At the PET-OMAD-S (machine-learned potential) level, PdAlTe4 in C2/m (-2.4% biaxial strain in the (001) plane) shows a cell volume per atom of 24 Å^3/atom.

At the HSE06 hybrid DFT level, Se8Sn2WZr in C2/m shows a cell volume per atom of 27 Å^3/atom.

At the DFT-LDA level, InTi2Zn in P4/mmm shows a cell volume per atom of 16 Å^3/atom.

According to r2SCAN+SOC, O2Ru2S4Sr in C2 ((001) in-plane biaxial strain of +2%) has a cell volume per atom of 19 Å^3/atom.

At the PET-MAD-S 1.6 (machine-learned potential) level, Al4PdRu3 in Pmmm shows a cell volume per atom of 13 Å^3/atom.

According to DFT (PBEsol), Ga2In2N5Sc in Imm2 has a cell volume per atom of 13 Å^3/atom.

At the PET-MAD-S 1.6 (machine-learned potential) level, Ca3OSi in Imma ((001) in-plane biaxial strain of -2%) shows a cell volume per atom of 20 Å^3/atom. Measurements on unstrained Ca3OSi (Pnma) find a volume of 20.98 Å³/atom (diffraction).

At the HSE06 hybrid DFT level, LiS2 in P21/c shows a cell volume per atom of 20 Å^3/atom.

At the r2SCAN meta-GGA level, C2Nb2TaW in P3m1 shows a cell volume per atom of 14 Å^3/atom.

At the MACE-MPA-0 (machine-learned potential) level, Al3BN2P2 in P3m1 shows a cell volume per atom of 15 Å^3/atom.

According to DFT (PBEsol), AlYO3 in R-3 has a cell volume per atom of 11 Å^3/atom. Measurements on AlYO3 (P63/mmc) find a volume of 12.34 Å³/atom (diffraction).

At the r2SCAN meta-GGA level, SrCoO2 in P3121 shows a cell volume per atom of 15 Å^3/atom.

According to r2SCAN+SOC, A15 AuNb3 ((110) in-plane biaxial strain of -0.5%) has a cell volume per atom of 18 Å^3/atom. When unstrained AuNb3 (Pm-3n) is measured, the volume is 17.66 Å³/atom (diffraction).

At the GFN1-xTB (tight binding) level, iridium (Ir) in I4/mmm shows a cell volume per atom of 16 Å^3/atom. As measured, Ir (Fm-3m) has a volume of 14.15 Å³/atom (diffraction).

According to rVV10, ZrScAg8 in P4/m has a cell volume per atom of 19 Å^3/atom.

According to DFT (PBEsol), HfMnO3 in R-3 has a cell volume per atom of 12 Å^3/atom.